formula & symmetry & system & method & remark & result & measured \\
\hline
Li$_{2}$RuBr$_{6}$ & P$\bar{3}$1m, No. 162 & 2D slab, 1L & HSE06+D3(BJ) & - & net magnetic moment μ 0.22 μB per atom & - \\
Ag3In & C2/m & Sn substituting for In, 1 in 8 & WC & - & DOS within ~0.4 eV of E$_{F}$ 0.305 states/eV per atom & - \\
Y5InAl4 & P4/mmm & neutral Al vacancy (site 1 of 2), 40-atom cell, from the pure elements & PBEsol & - & formation enthalpy 1.22 eV & - \\
NaCrF$_{6}$(001) slab & Fm$\bar{3}$m, No. 225 & 4.1 Å thick film & PBEsol & - & surface energy γ 0.09 J/m^2 & - \\
Ni$_{2}$H & P$\bar{3}$m1, No. 164 & neutral C interstitial, supercell of 27 atoms & LDA & - & DOS within ~0.4 eV of E$_{F}$ 1.023 states/eV per atom; net spin magnetic moment per cell 0.000 Bohr magnetons; maximum local spin moment 0.000 Bohr magnetons & - \\
BaSrPt & P3m1, No. 156 & - & rev-vdW-DF2 & doubtful & average band velocity magnitude at E$_{F}$ 3.856 10⁵ m/s & - \\
Mg$_{2}$ZnO$_{3}$(100) slab & Cmc2$_{1}$, No. 36 & 9.8 Å thick film & HLE17 & - & calculated band gap 3.79 eV & - \\
Ag2Zn8Ga & C2/m & (001) surface, 19.0 Å film & optPBE-vdW & doubtful: it includes the strain energy of another functional's geometry & surface energy γ 0.91 J/m^2 & - \\
β-AgAlO$_{2}$ & - & P substituting for O (3-fold site), 1 in every 16 substituted & DD-r²SCANH & - & calculated largest E$_{g}$ near the Fermi energy 1.944 eV; calculated energy gap between occupied and unoccupied states 1.944 eV; net spin magnetic moment per cell 1 Bohr magnetons; maximum local spin moment 0.324 Bohr magnetons & AgAlO2 (Pna21): optical gap 2.95 eV (at an unstated temperature, on a powder) \\
La$_{6}$Pd$_{9}$Au$_{3}$Si$_{2}$Sb$_{10}$ & P1, No. 1 & intermediate pair & optB88-vdW & - & DOS within ~0.4 eV of E$_{F}$ 0.379 states/eV per atom & - \\
K$_{2}$PbSeTe & P2$_{1}$/m, No. 11 & - & r2SCAN & - & m$_{e}$* 0.40 m0 & - \\
In$_{4}$Al$_{4}$As$_{5}$Sb$_{3}$ & Cm, No. 8 & neutral Sb vacancy (next to 1 Al and 3 In), supercell of 32 atoms & r2SCAN & - & avg. 1NN radial relaxation around the defect (+ outward, − inward) -0.238 Å; max. displacement of host atoms 0.447 Å & - \\
TlCl$_{2}$Br & Cm, No. 8 & 2D slab, 1L & HSE06+D3 & - & average nearest-neighbor distance ⟨d$_{NN}$⟩ 2.635 Å; out-of-plane distance between the outermost atoms 3.088 Å; a 6.768 Å; b 11.63 Å & - \\
AgNCO & Cmcm, No. 63 & Cl substituting for O, with 8.33% chlorine & HSE06+D3(BJ) & - & calculated largest E$_{g}$ near the Fermi energy 2.730 eV; calculated energy gap between occupied and unoccupied states 0.167 eV; maximum local spin moment 0.211 Bohr magnetons & undoped AgNCO (Cmcm): optical gap 4.0 eV (optical) \\
Pt$_{3}$Cu$_{2}$ & P4/m, No. 83 & - & HSE06 & - & DOS within ~0.2 eV of E$_{F}$ 0.621 states/eV per atom & - \\
6R-TaSe2 & R3m & Sb substituting for Se (site 2 of 4), 1 in 16 & PET-OMat-S (machine-learned potential) & doubtful: it includes the strain energy of another functional's geometry & energy of substitution 2.08 eV & - \\